{"formula": "MgYAu2Zn2", "sg": "No. 164", "xc": "PET-OMat-S (machine-learned potential)", "atomic volume [A^3/atom]": 19}
{"formula": "ZnHg2SeTe2", "sg": "P3m1", "xc": "DFT (PBEsol)", "elastic stiffness constant C44 [GPa]": 14.74, "ν_H": 0.344, "longitudinal wave speed c_L in a polycrystal [km/s]": 3.073, "polycrystalline shear wave velocity [km/s]": 1.500, "θ_D from elastic constants [K]": 160.8}
{"formula": "ordered AlP0.4As0.6", "sg": "No. 119", "case": "+2% biaxial strain in the (110) plane", "xc": "PET-MAD-S 1.6 (machine-learned potential)", "atomic volume [A^3/atom]": 22}
{"formula": "In3AlSbAs3", "sg": "Pmm2", "case": "on the lattice of In3AlSbP3", "xc": "r2SCAN meta-GGA", "lowest q = 0 optical phonon frequency ν_opt (minus sign if imaginary) [cm^-1]": 45.08}
{"formula": "Mg3BN3", "sg": "No. 123", "case": "started as Pmmm", "xc": "rSCAN", "atomic volume [A^3/atom]": 11, "observed": "Mg3BN3 (P63/mmc): volume 12.46 Å³/atom (diffraction)"}
{"formula": "Ca2Pd2Sn", "sg": "Immm", "xc": "vdW-DF-cx", "near-Fermi-level density of states (DOS, window half-width ≈ 0.2 eV) [states/eV per atom]": 0.503}
{"formula": "Lu2Hf2O5Se2", "sg": "No. 139", "xc": "r2SCAN meta-GGA", "computed lowest direct bandgap [eV]": 2.572}
{"formula": "wolframite-type InNbO4", "xc": "evGW0@r²SCAN", "computed lowest direct bandgap [eV]": 5.205}
{"formula": "Sr4OSe3", "sg": "No. 166", "xc": "MN15", "computed energy gap [eV]": 4.2}
{"formula": "GeSiC", "sg": "No. 44", "case": "+1.5% uniaxial strain along [100]", "xc": "r2SCAN meta-GGA", "lowest q = 0 optical phonon frequency ν_opt (minus sign if imaginary) [cm^-1]": 135.7}
{"formula": "cubic perovskite BaMoO3", "xc": "HSEsol", "remark": "without LO-TO splitting", "highest-frequency Γ mode without LO–TO splitting [cm^-1]": 573}
{"formula": "MgMnGe", "sg": "No. 129", "xc": "r2SCAN meta-GGA", "near-Fermi-level density of states (DOS, window half-width ≈ 0.4 eV) [states/eV per atom]": 0.486, "spin polarization P close to the Fermi level [%]": -17.46, "highest Γ-point phonon frequency of the simulation cell [cm^-1]": 250.3, "largest atomic spin magnetic moment [μ_B]": 3.641, "observed": "ordered moment 2.9 μB (powder, for Mn, 2 K, neutron diffraction)"}
{"formula": "LaYO3", "sg": "No. 156", "xc": "sX-LDA", "computed lowest direct bandgap [eV]": 5.728}
{"formula": "ordered Mg0.5Cd0.5GeP2", "sg": "No. 82", "xc": "DFT-LDA", "atomic volume [A^3/atom]": 21}
{"formula": "Tl2Se", "sg": "P-3m1", "case": "on the lattice of In2Se", "xc": "rSCAN", "near-Fermi-level density of states (DOS, window half-width ≈ 0.2 eV) [states/eV per atom]": 0.158}
{"formula": "BiInO3", "sg": "No. 161", "xc": "PET-MAD-S 1.6 (machine-learned potential)", "orientation-averaged phonon thermal conductivity at 300 K [W/mK]": 4.335, "lattice thermal conductivity κ_⊥ (normal to c) at 300 K [W/mK]": 4.351, "c-axis lattice thermal conductivity at 300 K [W/mK]": 4.303, "direction-averaged lattice contribution to the thermal conductivity at 300 K with every element isotopically pure [W/mK]": 4.336}
{"formula": "ordered Rb0.5Li0.5HI2", "sg": "No. 23", "xc": "r2SCAN meta-GGA", "formation energy per atom [eV per atom]": -0.9}
{"formula": "Ca2AuN", "sg": "R-3m", "xc": "PET-OMat-S (machine-learned potential)", "elastic stiffness constant C44 [GPa]": 29.45, "ν_H": 0.262, "longitudinal wave speed c_L in a polycrystal [km/s]": 4.078, "polycrystalline shear wave velocity [km/s]": 2.317, "θ_D from elastic constants [K]": 279.2}
{"formula": "HgSb2Se2Cl2", "sg": "C2/m", "case": "+2.4% biaxial strain in the (001) plane", "xc": "r2SCAN meta-GGA", "strain-induced change in total energy [meV atom⁻¹]": 3.839, "average in-plane normal stress (+ tensile, − compressive) [GPa]": 0.833}
{"formula": "CaNi4S2O6", "sg": "No. 164", "xc": "HSE03", "total magnetic moment per atom [μB per atom]": 0.2}
{"formula": "ordered In0.5Al0.5P0.5Sb0.5", "sg": "No. 160", "xc": "LAK", "formation energy per atom [eV per atom]": -0.3}
{"formula": "InGa2AsSb2", "sg": "No. 156", "case": "-4.5% biaxial strain in the (10-10) plane", "xc": "DFT (PBEsol)", "remark": "without LO-TO splitting", "highest-frequency Γ mode without LO–TO splitting [cm^-1]": 231}
{"formula": "HfMo4Se10", "sg": "P-3m1", "xc": "TASK", "near-Fermi-level density of states (DOS, window half-width ≈ 0.4 eV) [states/eV per atom]": 0.493}
{"formula": "chalcopyrite CuAlS2", "case": "at 8 GPa", "xc": "M08-SO", "computed lowest direct bandgap [eV]": 5.322, "observed": "CuAlS2 (I-42d) at ambient pressure: band gap 3.45 eV"}